First-principles data

compound; symmetry; case; method; remark; static k value; expt.
trigonal MgZn2O3; P3m1; -; DFT-r2SCAN; -; 8; -
wurtzite MgSe; P63mc; -1.5% uniaxial strain along [1-100]; DFT-PBEsol; -; 7; -
cubic Li3GaN2; Ia-3; under biaxial strain of -1% in the (110) plane; DFT-r2SCAN; -; 10; -
tetragonal Mg2SnSiN4; I-4; under biaxial strain of -1.5% in the (001) plane; DFT-r2SCAN; -; 9; -
tetragonal HfTiSi2O8; I-4m2; -; DFT-PBEsol; -; 17; -
cubic Ba4Al6O12Se; I-43m; -; DFT-PBEsol; -; 8; -
NaCl; -; under biaxial strain of +2.25% in the (110) plane; DFT-PBEsol; -; 7; unstrained NaCl (Fm-3m): static permittivity = 5.9
4H-GeC; -; uniaxial strain ∥ [0001]: -1.5%; DFT-r2SCAN; -; 10; -
rhombohedral Ag3AuS2; R32; -; DFT-PBEsol; -; 14; -
cubic BeO2; Pa-3; -; DFT-PBEsol; -; 13; -
Pb2LaTaO6; R-3; -; DFT-PBEsol; -; 121; -
cubic Ca3GeO5; P-43m; -; DFT-PBEsol; -; 12; -
trigonal KTlZn2P2; P-3m1; -; DFT-PBEsol; doubtful; 19; -
alpha-Li3N; -; under biaxial strain of -2.4% in the (0001) plane; DFT-PBEsol; -; 11; unstrained Li3N (P6/mmm): static permittivity = 10.5 (in the basal plane, infrared reflectivity)
trigonal BeCd2Se2Te; P3m1; -; DFT-PBEsol; doubtful; 10; -
monoclinic ordered Mg0.5Zn0.5O; C2/m; -; DFT-PBEsol; -; 16; -
monoclinic ordered In0.25Al0.75N; Pm; under biaxial strain of +3% in the (001) plane; DFT-PBEsol; -; 10; -
rhombohedral Mg2SrUO6; R-3; -; PBEsol+U+D4; -; 12; -
ferroelectric LiTaO3; -; -; DFT-PBEsol; -; 40; static permittivity = 45 (single crystal)
monoclinic Sc2GeO5; C2/c; -; DFT-r2SCAN; -; 11; -
tetragonal ordered Hf0.75Zr0.25O2; P-42m; -; DFT-PBEsol; doubtful; 61; -
rhombohedral ordered Ge1.5Si1.5N4; R3; under biaxial strain of -0.75% in the (0001) plane; DFT-PBEsol; -; 11; -
hexagonal CaZnOTe; P6_3mc; -; DFT-PBEsol; -; 14; -
monoclinic Ge2H8NO2P; P2_1/c; -; r2SCAN+D3(BJ)-ATM; -; 5; -